Calculated properties

| Crystal | Space group | System | experimental value | Theory | Mean atomic volume [Å^3/atom] |
|---|---|---|---|---|---|
| SbAuNiSn | P3m1 | - | - | SCAN+rVV10 | 19.3 |
| NbVMo<sub>2</sub> | P4/mmm | - | - | PET-OMAD-S (machine-learned potential) | 15.2 |
| BaLaCu<sub>2</sub>As<sub>2</sub> | P-3m1 | - | - | PBEsol | 22.4 |
| Ru<sub>2</sub>Pt | I4/mmm | - | - | HSE06 | 13.9 |
| Y2LuAlS6 | R3 | - | - | r2SCAN+D3(BJ) | 22.3 |
| Ti<sub>2</sub>CSi MAX phase | - | under biaxial strain of +0.5% in the (0001) plane | - | optB86b-vdW | 12.9 |
| ZrTiCu | I4mm | - | - | r²SCAN | 17.2 |
| hexagonal hafnium diboride | - | +1% axial strain in the [1-100] direction | unstrained HfB2 (P6/mmm): volume 9.90 Å³/atom (diffraction) | r²SCAN | 9.9 |
| CGe<sub>2</sub>Si<sub>5</sub> | I-42m | - | - | HSE06 | 17.6 |
| BiSbS3 | Pmn21 | - | - | r2SCAN+rVV10 | 24.9 |
| Hf2Mo | I4/mmm | - | - | PET-OMAD-S (machine-learned potential) | 19.3 |
| LaYFe<sub>2</sub>Ge<sub>2</sub>Si<sub>4</sub> | Amm2 | - | - | GAM | 15.8 |
| Ga<sub>3</sub>BNP<sub>3</sub> | Amm2 | - | - | PBEsol | 15.5 |
| ordered Cd<sub>0.5</sub>Zn<sub>0.5</sub>SnAs<sub>2</sub> | I-4 | P = 4.5 GPa | - | HSE06 | 25.2 |
| Ti3VCN3 | P4mm | - | - | optB88-vdW | 9.5 |
| Cu3Au-type MnNi<sub>3</sub> | - | -2% axial strain in the [110] direction | unstrained MnNi3 (Pm-3m): volume 11.60 Å³/atom (diffraction) | optB88-vdW | 11.1 |
| Rb<sub>3</sub>InI<sub>4</sub> | Cmmm | - | - | PBEsol | 46.2 |
| Sn6Si3Ge | R3m | - | - | LDA | 27.5 |
| ordered Ga<sub>0.5</sub>Al<sub>0.5</sub>P<sub>0.5</sub>Sb<sub>0.5</sub> | P-4m2 | - | - | PET-OMAD-S (machine-learned potential) | 24.2 |
| Ta<sub>2</sub>CrIr | P4/mmm | P = 4 GPa | - | HSEsol | 14.7 |
| ordered AgIn<sub>0.5</sub>Al<sub>0.5</sub>SSe | C2 | - | - | HSE06 | 24.7 |
| CaPt3P | I4mm | - | - | r2SCAN+SOC | 17.4 |
| Mg<sub>3</sub>In | P6<sub>3</sub>/mmc | - | - | r2SCAN-L | 21.9 |
| Ti<sub>4</sub>InC<sub>2</sub>P | P-6m2 | - | - | PBEsol | 13.5 |